Compound; Symmetry; System; Theory; Remark; Computed band gap [eV]; measured
MgCl2; No. 115; -; GW (G₀W₀@PBE); -; 7.89; MgCl2 (R-3m): band gap 9.2 eV
Na2GeS3; Cmc21; on the lattice of Ag2GeS3; DFT-PBEsol; -; 1.93; -
rock salt LiH; -; +1% (001) biaxial strain; GLLB-SC; -; 6.17; -
BiSbTe4; No. 31; -; DFT (LDA); -; 0.00; -
rhombohedral BaTiO3; No. 160; -1% (0001) biaxial strain; DFT-HSE06; -; 3.70; unstrained BaTiO3 (tetragonal, P4mm): band gap 3.3 eV
YGaAlN3; No. 9; -; DFT-PBEsol; -; 2.32; -
TaNSe; No. 14; uniaxial strain ∥ [010]: -0.8%; DFT-PBEsol; -; 0.00; -
MgZn3Cd2O6; No. 8; under biaxial strain of +2% in the (100) plane, other dimensions fixed; PW91; -; 0.63; -
ordered Cd0.25Mg0.25Zn0.5Se; No. 111; +2.4% (110) biaxial strain; HSE06@PBE; -; 1.83; -
ScAl3N4; P3m1; on the lattice of GaAl3N4; DFT (LDA); -; 2.88; -
alpha-Bi2Se3; -; -; GW (G₀W₀@PBE); -; 0.41; band gap 0.2 eV (trigonal layered, optical measurement)
HfZr2O6; No. 5; uniaxial strain ∥ [001]: -1%; HSE06@PBE; -; 6.09; -
Sc4GeAlC2; No. 187; uniaxial strain ∥ [0001]: +3%; DFT-PBE; -; 0.00; -
ZnO; No. 194; -; PBEsol+U; -; 0.97; ZnO (P63mc): band gap 3.25 eV
CoGe2; Cmce; -; DFT-r2SCAN; -; 0.00; CoGe2 (phase not stated): band gap 0 eV (metallic, no gap)
ZrHg3; No. 221; using the ZrIr3 cell parameters; PW91; -; 0.00; -
CuAu-ordered Al0.5Ga0.5N; -; -1% (001) biaxial strain; DFT-PBEsol; -; 2.81; -
GaP; P63/mmc; at 1.5 GPa; vdW-DF-cx; doubtful: the gap is so narrow that the bands may be crossed or inverted; 0.09; GaP (phase not stated) at ambient pressure: band gap 2.25 eV (298 K, from conductivity slope or optical absorption edge, not stated which)
La2Sn2O7; Fd-3m; -; WC; -; 2.83; optical gap 3.93 eV (cubic, hydrothermal powder, 13 nm crystallites, from absorption edge, UV-vis diffuse reflectance)
ordered Ge0.25Si0.75; No. 31; under biaxial strain of +3% in the (010) plane, other dimensions fixed; HSE06@PBE; -; 1.02; -
ordered W0.4Mo0.6; No. 69; -; r2SCAN+rVV10; -; 0.00; -
LaSc2AlN4; No. 10; using the YSc2AlN4 cell parameters; r2SCAN0; -; 1.99; -
KLaHf2O6; P4/mmm; -; PBE0@PBE; -; 5.95; -
TiO2-II; No. 60; -; DFT-HSE06; -; 4.25; TiO2 (Pbcn): optical gap 3.18 eV (nanostructure, roughly, taken as an indirect gap, at an unstated temperature, by EELS and diffuse reflectance, on a nanocrystalline powder)
cubic RbCdCl3; Pm-3m; on the lattice of CsCdCl3; DFT-PBE; -; 1.71; -
ordered In0.5Sc0.5N; No. 156; -; GW (G₀W₀@PBE); -; 2.21; -
W2MoS3Se3; No. 8; under biaxial strain of +1.5% in the (001) plane, other dimensions fixed; optB88-vdW; doubtful: the k-points may have missed a band edge, or a crossing of bands; 0.81; -
HfSSe; P3m1; +2% biaxial strain in the (0001) plane; GW (G₀W₀@PBE); -; 1.56; -
Ti2Pt2SiGe; P-4m2; -2.4% uniaxial strain along [100]; DFT-PBEsol; -; 0.74; -
NaLi3H4; Pmmm; -; DFT (LDA); -; 2.98; -
B1 NaBr; -; -; HSE06@PBE; -; 5.31; band gap 7.1 eV
ordered W0.5Mo0.5S1.5Se0.5; No. 156; -; DFT-r2SCAN; -; 0.79; -